First-principles data

| formula | space group | case | method | remark | result | observed |
|---|---|---|---|---|---|---|
| MgSiN2 | P3m1 | - | HSE | - | theoretical widest gap near the Fermi level 2.753 eV; theoretical gap between filled and empty levels 2.753 eV | MgSiN2 (Pna21): band gap 5.6 eV (X-ray emission and absorption) |
| Ta2ZrC3 | No. 59 | - | GGA-PBE | - | lattice constant a 3.213 Å; lattice constant b 4.558 Å; lattice constant c 9.649 Å | - |
| NiCoSi4(101) | No. 123 | 6.2 Å slab | GGA-PBEsol | - | surface energy 1.50 J/m2 | - |
| Ti2O3 | R-3c | (0001) surface, 9.2 Å film | PET-OMat-S (machine-learned potential) | - | surface energy 1.23 J/m2 | - |
| AlMo4S8 | No. 119 | substitutional Sb on the S site (3-fold site), on 1 of 16 sublattice sites | GGA-PBEsol | doubtful: the smearing may have much effect on the result | net spin moment of the cell 0.000 μB; largest spin moment on one atom 0.000 μB | - |
| Ni2FeMn(110) | No. 99 | 5.2 Å slab | PET-OMat-S (machine-learned potential) | - | surface energy 2.35 J/m2 | - |
| Sc2YN3(010) | No. 71 | 4.7 Å slab | HSE | - | theoretical band gap 1.62 eV | - |
| gallium(II) sulfide (GaS) | No. 166 | - | PBEsol+D3(BJ) | doubtful: it includes the strain energy of another functional's geometry | formation energy -0.72 eV/atom | GaS (P63/mmc): formation enthalpy -210 kJ/mol (298 K) |
| zircon-type hafnium silicate | - | - | r2SCAN+rVV10 | doubtful: it includes the strain energy of another functional's geometry | formation energy -3.58 eV/atom | formation enthalpy -2050.6 kJ/mol (hafnon (zircon structure), 298 K, drop solution calorimetry) |
| anatase-type zirconia(110) | - | 4.2 Å slab | HSE06@PBE | - | theoretical band gap 4.77 eV | bulk ZrO2 (phase not stated): band gap 5.8 eV (indirect) |
| face-centered cubic platinum | - | substitutional Pd impurity, on 1 of 27 sublattice sites | MACE-MPA-0 (machine-learned potential) | - | substitution energy -0.12 eV | - |
| cubic strontium fluoride | No. 225 | substitutional Se on the F site, on 1 of 16 sublattice sites | HSE | - | theoretical widest gap near the Fermi level 4.433 eV; theoretical gap between filled and empty levels 1.180 eV; net spin moment of the cell 1 μB; largest spin moment on one atom 0.525 μB | - |
| Sc2YLaO6(010) | No. 8 | 5.1 Å slab | MACE-MPA-0 (machine-learned potential) | - | surface energy 1.19 J/m2 | - |
| Ga4CaBaP4 | No. 164 | - | PET-MAD-S 1.6 (machine-learned potential) | - | bulk modulus 62 GPa | - |
| Ga3Al2Sb5 | Imm2 | - | PET-OMat-S (machine-learned potential) | - | formation energy -0.14 eV/atom | - |
| chalcopyrite BeSiAs2 | - | neutral As vacancy, 32-atom supercell, elemental reference states | PET-OMat-S (machine-learned potential) | - | formation energy 3.04 eV | - |
| PtSeTe | No. 156 | - | GGA-PBEsol | - | volume 21.8 Å³/atom | - |
| hafnium germanate (HfGeO4) | No. 65 | (100) facet, 9.8 Å slab | GGA-PBE | - | mean distance to the nearest neighbour 1.927 Å; distance between the film's outermost nuclei 9.236 Å; shortest distance between two atoms 1.825 Å | - |
| Ga2NAs(11-20) | No. 160 | 5.4 Å slab | PET-MAD-S 1.6 (machine-learned potential) | - | surface energy 0.49 J/m2 | - |
| Li5SbO5 | No. 12 | neutral Li vacancy (site 1 of 3), periodic cell with 44 atoms | r²SCAN | doubtful | net spin moment of the cell 0.946 μB | - |
| delafossite CuInO2 | R-3m | (10-10) surface, 4.8 Å film | PET-OMAD-S (machine-learned potential) | - | surface energy 1.45 J/m2 | - |
| ReMoS4 | No. 8 | - | PBE+D3(BJ) | - | density of states within about 0.2 eV of the Fermi level 0.440 states/eV per atom | - |
| ordered Ga0.25Al0.75N | No. 215 | substitutional O on the N site, on 1 of 16 sublattice sites | MACE-MPA-0 (machine-learned potential) | - | substitution energy -2.19 eV | - |
| Sb4S3Te3 | Cm | sheet, 1 layer | PBE+D3(BJ) | - | electron affinity 4.49 eV | - |